Computed values

When Sr2ZrTiO6 (I4/m) is calculated with PBE, the static εr is 111.5. We ran PBEsol on trigonal Cd5 S6 Zn1 (P31m) (remark: doubtful) and found that its static εr is 9.6. We ran PBEsol on triclinic N4 O2 Si2 Ti1 Zr1 (P1) and found that its static εr is 10.4. When orthorhombic Al3 As1 P2 (Pmn2₁) is calculated with PBE, the static εr is 10.8. We ran PBEsol on orthorhombic Ag1 Cl2 Na1 (Pmmn) and found that its static εr is 9.1. We ran PBEsol on cubic Al3 Ga1 N4 (Pm3̄m) and found that its static εr is 23.7. When monoclinic Cd2 Mg2 S1 Se3 (Cm) is calculated with PBEsol, the static εr is 8.6. When CsRb3H4 (Pm-3m) is calculated with r2SCAN, the static εr is 8.6. When cubic S1 Se3 Sr4 (Pm3̄m) is calculated with LDA, the static εr is 11.7. We ran r2SCAN+D3(BJ)-ATM on GeS2 (P42/nmc) and found that its static εr is 8.4. When scheelite-type YVO₄ is calculated with PBEsol, the static εr is 16.4. When YVO4 (I41/amd) is measured, the static permittivity is 11.03 (polycrystal, microwave TE01δ resonator). We ran PBEsol on tetragonal Ag1 Au1 F4 (I4/mcm) (remark: doubtful) and found that its static εr is 7.0. We ran r2SCAN on SiGe2N4 (P21/m) and found that its static εr is 8.7. When monoclinic O3 Sn1 Zn1 (C2/m) is calculated with PBEsol, the static εr is 10.6. When CsCl-type CsI (Pm3̄m) is calculated with PBE, the static εr is 9.4. Measurements on it find a static permittivity of 6.59. When orthorhombic Mo1 O5 Sn1 (Pmc2₁) is calculated with PBEsol, the static εr is 9.3. When tetragonal Ba1 Sr1 Te2 (P4/mmm) is calculated with r2SCAN+D3(BJ), the static εr is 11.4. When monoclinic AlGaO₃ (C2/m) is calculated with PBEsol, the static εr is 10.1. We ran PBEsol on K2AuAs (Cmcm) (remark: doubtful) and found that its static εr is 13.2. We ran PBE on cubic C4 Si3 Sn1 (P4̄3m) and found that its static εr is 11.6. We ran r2SCAN+D3(BJ)-ATM on triclinic Ge1 O4 Si1 (P1) and found that its static εr is 3.8. We ran PBE on cubic Mg1 O4 Zn3 (Pm3̄m) and found that its static εr is 23.0. When hexagonal C2 Si1 Zr1 (P6₃mc) is calculated with PBEsol (remark: doubtful), the static εr is 20.0. When orthorhombic Al3 As2 P1 (Imm2) is calculated with PBE, the static εr is 11.2. We ran PBE on cubic S1 Te3 Zn4 (P4̄3m) (remark: doubtful) and found that its static εr is 12.0. We ran PBE on monoclinic Al3 Ga2 In1 P6 (Cm) and found that its static εr is 11.8. When wurtzite BeO (P63mc) is calculated with PBE, the static εr is 7.3. As measured, it has a static permittivity of 6.6. We ran PBE on cubic Ba3 S4 Sr1 (Pm3̄m) and found that its static εr is 16.7. We ran PBEsol on monoclinic Ba1 Cd4 P4 Sr1 (C2/m) (remark: doubtful) and found that its static εr is 21.3. When monoclinic S2 Se1 (C2) is calculated with PBE+D3(BJ), the static εr is 9.6. We ran PBE on Sc3CuS3TeSe (P-6) and found that its static εr is 10.4. We ran r2SCAN+D3(BJ) on monoclinic Al1 Ga4 N6 Sc1 (Cm) and found that its static εr is 10.2.